First-principles data

Ho5Rh2O12 (C2/m) by DFT-r2SCAN → crystallographic density D_x 8.33 g/cm^3, formation energy ΔE_cp relative to the most competing phases 0 meV/atom
monoclinic ZrSi2O6 (C2/c) by DFT-r2SCAN → net magnetic moment μ 0.00 μB per atom
orthorhombic Ca5Al6O14 (Cmc2_1) by DFT-HSE06 → atomic volume 12.8 Å3/atom [experiment: volume 12.70 Å³/atom (diffraction)]
Ca2SbH (P4/nmm), (001) surface, against: InP by HSE06, as a correction to r2SCAN+rVV10 → HSE06 ionization potential 3.31 eV, depth of the HSE06 conduction band minimum below the vacuum level 2.31 eV
tetragonal Ni15Zn4Ge (P4/mmm) by DFT-r2SCAN → crystallographic density D_x 9.14 g/cm^3, formation energy ΔE_cp relative to the most competing phases 19 meV/atom, atomisation energy per atom 4.11 eV/atom, electronic DOS g(E_F) 0.63 per eV per atom
orthorhombic BaCr2O4 (Pmmn) by DFT-r2SCAN → atomic volume 13.4 Å3/atom [experiment: volume 13.37 Å³/atom (diffraction)]
YPdPb (F-43m) by DFT-r2SCAN → crystallographic density D_x 8.92 g/cm^3, formation energy ΔE_cp relative to the most competing phases 23 meV/atom, atomisation energy per atom 4.47 eV/atom, electronic DOS g(E_F) 1.01 per eV per atom
orthorhombic Pr3GaO6 (Cmc2_1) by HSE06 with spin-orbit coupling where it matters, at 300 K (remark: without spin-orbit coupling) → conduction-band DOS effective mass from HSE06 0.47 m_0
monoclinic Mg2HgSe3 (Cc), Li at the Hg position by r2SCAN+rVV10, against HSE06's band edges → acceptor transition level relative to the valence band maximum 0.48 eV, depth of the deepest CTL from the closest band edge 0.48 eV, defect emission peak energy 0.96 eV, classical barrier for nonradiative carrier capture 0.31 eV
AgPt2Se3 (P-3m1) by r2SCAN+rVV10 → modulus of rigidity (G) 26 GPa, Young's modulus 69 GPa
tetragonal LaFe9Ga4C (I4/mcm) by DFT-r2SCAN → modulus of rigidity (G) 65 GPa, Young's modulus 167 GPa
(10-12) hexagonal Sc5Si3 surface (P6_3/mcm) by r2SCAN+rVV10 → E_surf 1.59 J/m^2